DFT results

Formula, Space group, Case, expt., Method, Remark, Result
hexagonal zinc selenide (ZnSe), P6₃mc, on the lattice of ZnS, "unstrained ZnSe (cubic, F-43m): bulk modulus 59.5 GPa (single crystal, 298 K, from single-crystal elastic constants at constant E)", GGA-PBEsol, -, bulk modulus 123 GPa
wurtzite aluminum nitride, P6₃mc, -, volume 10.43 Å³/atom (diffraction), GGA-PBE, -, volume 10.7 Å³ per atom
monoclinic titanium orthosilicate (TiSiO₄), C2, "+2% biaxial strain in the (010) plane, other dimensions held", -, optB88-vdW, doubtful, electron effective mass 2.09 electron masses
GaBSb2, R3m, -, -, SevenNet-0 (machine-learned potential), -, volume 22.9 Å³ per atom
orthorhombic antimony sulfobromide (SbSBr), Pnma, +1.2% biaxial strain in the (100) plane, -, PBE+D3(BJ), "doubtful: the k-points may have missed a band edge, or a crossing of bands", electron effective mass 0.40 electron masses
tetragonal NaLi₂CuO₂, I4mm, +1.5% biaxial strain in the (001) plane, -, GGA-PBE, -, computed band gap 2.49 eV
tetragonal SRO (SrRuO₃), I4/mcm, -1.6% biaxial strain in the (100) plane, unstrained SrRuO3 (Pnma): volume 12.08 Å³/atom (diffraction), MACE-MPA-0 (machine-learned potential), -, volume 12.4 Å³ per atom
NbWCr2N2, P4/nmm, "+1.5% biaxial strain in the (100) plane, other dimensions held", -, GGA-PBE, -, mean distance to the nearest neighbour 2.082 Å; shortest distance from N to its first shell of neighbours 1.993 Å; longest distance from N to its first shell of neighbours 2.350 Å
triclinic BaFe₂V₂O₈, P1, -, -, PBE+U, -, lattice constant a 5.177 Å; lattice constant b 5.182 Å; lattice constant c 8.220 Å
orthorhombic Mg₂Cd₂SeTe₃, Amm2, "+2% uniaxial strain along [001], other dimensions held", -, GGA-PBE, -, mean distance to the nearest neighbour 2.757 Å; shortest distance from Cd to its first shell of neighbours 2.747 Å; longest distance from Cd to its first shell of neighbours 2.874 Å
ferroelectric lithium niobate, -, "+2.4% biaxial strain in the (10-10) plane, other dimensions held", -, GGA-PBEsol, -, mean distance to the nearest neighbour 1.926 Å; shortest distance from O to its first shell of neighbours 1.875 Å; longest distance from O to its first shell of neighbours 2.286 Å
monoclinic Ta₃VO₁₀, Pm, -0.8% biaxial strain in the (001) plane, -, GGA-PBEsol, -, hole mass (harmonic mean over directions) 2.263 m_e
rhombohedral AgF₂H, R3̄m, -, -, GGA-PBE, -, shear modulus (Hill average) 4.99 GPa; Young's modulus (Hill average) 14.32 GPa; elastic constant C11 41.05 GPa; elastic constant C12 30.70 GPa; elastic constant C13 35.01 GPa
rhombohedral Nb₄VC₅, R3̄m, +2% biaxial strain in the (11-20) plane, -, MACE-MPA-0 (machine-learned potential), -, volume 11.2 Å³ per atom
trigonal ordered Ga₀.₅Al₀.₅N, P3m1, -, -, PBEsol+D3, -, hole mass (harmonic mean over directions) 0.606 m_e
SnGeSTe, R3m, -3.6% biaxial strain in the (0001) plane, -, rev-vdW-DF2, without LO-TO splitting, highest zone-center phonon 218 cm⁻¹
tetragonal MoCu, P4/mmm, -, -, PET-OMAD-S (machine-learned potential), -, volume 13.4 Å³ per atom
orthorhombic WVSe₄, Cmmm, -, -, revTPSS, doubtful: it includes the strain energy of another functional's geometry, formation energy -0.30 eV per atom
monoclinic SnSi₅Ge₆, C2, -, -, AM05, -, volume 22.6 Å³ per atom
tetragonal Nd₂PdO₄, I4/mmm, -, -, GGA-PBEsol, -, volume 13.3 Å³ per atom
orthorhombic Pb₂NiGe₂O₇, P2₁2₁2, -, -, PBE+U, -, volume 15.8 Å³ per atom
hexagonal ordered CaS₀.₅Se₀.₅, P6̄m2, -, -, PET-OMat-S (machine-learned potential), -, volume 30.4 Å³ per atom
InGaAl2P4, Pmm2, -, -, HSE06@PBE, -, computed smallest direct gap 2.321 eV
trigonal Cd₆S₃Se₂Te, P3m1, -0.75% biaxial strain in the (0001) plane, -, GGA-PBE, -, "energy relative to the unstrained cell 0.905 meV/atom; mean in-plane stress, positive in tension -0.596 GPa"